Calculated properties

tetragonal CuSbSiTe$_{4}$ in I$\bar{4}$, No. 82
functional: PBEsol
remark: doubtful: the cell is unstable against strain in DFT
c$_{11}$: 43.60 GPa
c$_{12}$: 18.28 GPa
c$_{13}$: 18.74 GPa
c$_{33}$: 15.00 GPa
c$_{44}$: 5.77 GPa

monoclinic ordered Zn$_{0.5}$Cd$_{0.5}$O$_{2}$ in P2$_{1}$/c, No. 14
functional: HSE06
theoretical electronic band gap: 3.76 eV

trigonal MgZn$_{2}$O$_{3}$ in P3m1, No. 156, ε$_{biax}$ = +3% in the (0001) plane, all other strains zero
functional: LDA (VWN)
theoretical minimum direct energy gap: 1.145 eV
observed: MgZn2O3 (alloy, P63mc): band gap 3.99 eV (film, optical transmission)

tetragonal Zr$_{4}$W in I4/m, No. 87
functional: HSEsol
average volume per atom: 21.1 Å³/atom

MgHfO3 in R-3
functional: PBEsol
remark: without LO-TO splitting
highest phonon wavenumber at q = 0 (without LO–TO splitting): 660 cm^-1

monoclinic Y$_{4}$Zr$_{3}$TaAs$_{4}$ in C2/m, No. 12
functional: PBEsol
isotropic aggregate V$_{P}$: 4.979 km/s
aggregate shear-wave velocity V$_{S}$: 2.785 km/s
Debye temperature from elastic constants: 334.8 K

monoclinic ordered Rb$_{0.5}$Cs$_{0.25}$K$_{0.25}$AgTe in C2/m, No. 12
functional: PBEsol+D3
electron effective mass: 0.08 m_e

Cu2ZnSnO4 in C2/m
functional: r2SCAN+D3(BJ)
remark: doubtful
hole effective mass (harmonic mean over directions): 2.691 m_e

monoclinic ordered InP$_{0.4}$As$_{0.6}$ in Cm, No. 8, at p = 6 GPa
functional: r2SCAN+D3(BJ)-ATM
average volume per atom: 25.0 Å³/atom

trigonal Zn$_{3}$SSe$_{2}$ in P31m, No. 157
functional: HSE06
theoretical electronic band gap: 2.56 eV

PS in C2/c, at 2 GPa
functional: DD-RSH-CAM
theoretical electronic band gap: 2.95 eV

tetragonal GaN in P4$_{2}$/mnm, No. 136, at p = 12 GPa
functional: r2SCAN
average volume per atom: 11.3 Å³/atom
observed: GaN (P63mc) at ambient pressure: volume 11.52 Å³/atom (diffraction)